Calculated properties

crystal; space group; system; lab value; theory; remark; result
RuCu3Al6; P3m1; -; -; HSEsol; -; near-Fermi-level density of states (DOS, window half-width ≈ 0.4 eV) 0.176 states/eV per atom
ZnAuNi2; P4/mmm, #123; -; -; LDA; -; "near-Fermi-level density of states (DOS, window half-width ≈ 0.4 eV) 1.118 states/eV per atom; electron spin polarization in an energy window around EF -21.80 %; highest spin moment of any atom 0.208 μB"
Ag4TeSeS6; P1, #1; -; -; r²SCAN; -; electron effective mass m* 0.54 m_0
corundum-type V2O3; -; hafnium substituting for vanadium (Hf_{V}), site fraction 1/16; -; HSEsol; doubtful: the cell isn't fully relaxed; "near-Fermi-level density of states (DOS, window half-width ≈ 0.4 eV) 0.058 states/eV per atom; electron spin polarization in an energy window around EF 99.56 %; total magnetization of the cell 31 μB; highest spin moment of any atom 1.784 μB"
NiCo8MoTa2; P3m1, #156; neutral missing tantalum atom (VTa) (next to 10 Co, 3 Ni and 3 Ta), periodic cell with 36 atoms; -; HSE06; -; "near-Fermi-level density of states (DOS, window half-width ≈ 0.4 eV) 0.441 states/eV per atom; electron spin polarization in an energy window around EF -13.10 %; total magnetization of the cell 46.82 μB; highest spin moment of any atom 2.234 μB"
Cd2SnGeAs4; I-4; (100) surface, 6.0 Å film; -; r²SCAN; -; E_vac − E_CBM 3.84 eV
HgSe(100) surface; Pmmn, #59; 4.3 Å thick layer; -; LDA; -; E_vac − E_CBM 4.28 eV
rhombohedral InSe; -; yttrium substituting for indium (YIn) (site 1 of 2), site fraction 1/14; -; MACE-MPA-0+D3(BJ) (machine-learned potential); -; substitution energy E_sub -1.76 eV
In2CuAgNi2(11-20) surface; P3m1, #156; 8.7 Å thick layer; -; LDA; -; surface energy γ 1.38 J m⁻²
Cd5MgS4Te2; P3m1, #156; neutral missing sulfur atom (VS) (site 4 of 4), periodic cell with 36 atoms; -; M06-SX; -; "calculated width of the largest electronic gap close to EF 1.177 eV; calculated E_gap (HOMO-LUMO) 1.177 eV"
Al2Fe3Ge; P6_3/mmc, #194; ruthenium substituting for iron (RuFe), site fraction 1/18; -; r²SCAN; -; "unit-cell edge length a 4.888 Å; c 7.563 Å; average distance from the dopant site to its 12 nearest neighbors 2.639 Å; volume change per atom 0.889 %"
W2S2SeTe; P3m1; I substituting for Te (site 2 of 2), 1 in 6; -; PBEsol; doubtful: it includes the strain energy of another functional's geometry; substitution energy E_sub 0.84 eV
AlInTiHf; P4mm, #99; neutral titanium-on-hafnium antisite (TiHf), 32-site supercell, all Δμ = 0 relative to the elemental phases; -; OFR2; doubtful: it includes the strain energy of another functional's geometry; formation energy 0.00 eV
TiHfV4O10; Amm2, #38; neutral missing oxygen atom (Va_{O}) (next to 2 Ti and 2 V), periodic cell with 48 atoms; -; HSE06; -; "avg. 1NN radial relaxation around the defect (+ outward, − inward) 0.029 Å; largest displacement of a host atom 0.068 Å"
Ba3Mg2Cu2Sb4; P-3m1; Sn substituting for Sb (4-fold site), 1 in 16; -; r²SCAN; doubtful: the moment doesn't fit the electron count, so bands are partly filled on this k-mesh; "total magnetization of the cell 0.555 μB; highest spin moment of any atom 0.117 μB"
BiCa2SbO6; R-3, #148; tin substituting for antimony (SnSb), site fraction 1/4; -; HSE06; doubtful; "total magnetization of the cell 0.250 μB; highest spin moment of any atom 0.021 μB"
NiCo3V2Si6; R3m, #160; -; -; HSE06; -; near-Fermi-level density of states (DOS, window half-width ≈ 0.4 eV) 0.273 states/eV per atom
Ba2TiO4; P21/c; Sc substituting for Ba (6-fold site), 1 in 8; -; PBEsol; doubtful: a label or description may not fit the structure that was computed; average distance from the dopant site to its 6 nearest neighbors 2.452 Å
AlSc6Mg5; Cmmm, #65; -; -; LDA; -; near-Fermi-level density of states (DOS, window half-width ≈ 0.4 eV) 1.025 states/eV per atom
delafossite AgInO2; R-3m; Ca substituting for Ag, 1 in 7; undoped AgInO2 (3-layer polytype, R-3m): band gap = 2.1 eV (powder, diffuse reflectance); r2SCAN+D3(BJ)-ATM; -; "calculated width of the largest electronic gap close to EF 0.889 eV; calculated E_gap (HOMO-LUMO) 0.000 eV"
Ru4VSc3; P4/mmm, #123; -; -; PBEsol; without LO-TO splitting; ω_max(Γ) 338 cm⁻¹
Pt3Rh8; C2/m, #12; iron substituting for rhodium (FeRh) (site 1 of 4), site fraction 1/24; -; HSE06; -; "near-Fermi-level density of states (DOS, window half-width ≈ 0.4 eV) 0.619 states/eV per atom; electron spin polarization in an energy window around EF -31.34 %; total magnetization of the cell 40.63 μB; highest spin moment of any atom 3.654 μB"
SrO(10-11) surface; P6_3/mmc, #194; 9.0 Å thick layer; SrO (Fm-3m): electron affinity = 1 eV; HSE06; -; E_vac − E_CBM 2.32 eV
GaAuMg6(100) surface; I4/mmm, #139; 7.4 Å thick layer; -; AM05; doubtful: it includes the strain energy of another functional's geometry; surface energy γ 0.80 J m⁻²
CoMo3; Pm-3n, #223; iron substituting for cobalt (FeCo), site fraction 1/8; -; MS1; -; "near-Fermi-level density of states (DOS, window half-width ≈ 0.4 eV) 0.846 states/eV per atom; electron spin polarization in an energy window around EF -15.48 %; total magnetization of the cell 15.49 μB; highest spin moment of any atom 2.296 μB"
GaCu2NiSc4(11-20) surface; R-3m, #166; 6.8 Å thick layer; -; HSE06; -; calculated energy gap 0.00 eV
ZnBeSe2(010) surface; Pmc2_1, #26; 13.2 Å thick layer; -; HSE06; -; "average nearest-neighbor distance 2.288 Å; height difference between the highest and lowest nuclei in the film 11.24 Å; shortest interatomic contact 2.252 Å"
L12 PtNi3; Pm-3m; (111) surface, 6.2 Å film; -; PBEsol; -; "near-Fermi-level density of states (DOS, window half-width ≈ 0.2 eV) 1.844 states/eV per atom; electron spin polarization in an energy window around EF -70.53 %; highest spin moment of any atom 0.791 μB; magnetocrystalline anisotropy energy (positive for an easy axis) 0.213 meV atom⁻¹; MAE per unit area of the film (positive for easy axis) 1.823 mJ/m²; orbital moment of the most magnetic element 0.034 μB"
InGa2AlO6; C2/c; (010) surface, 9.0 Å film; -; vdW-DF2; doubtful: it includes the strain energy of another functional's geometry; surface energy γ 1.09 J m⁻²
Ni2Fe3Mn2; C2/m, #12; -; -; LDA; not the ground state; net spin moment 0.07 Bohr magnetons per atom
Zr2AgAl2; P4/mbm; (100) surface, 6.6 Å film; -; PBEsol; -; work function φ 3.79 eV
RbBiF6; R-3; (11-20) surface, 11.7 Å film; -; HISS; -; calculated smallest direct gap 6.304 eV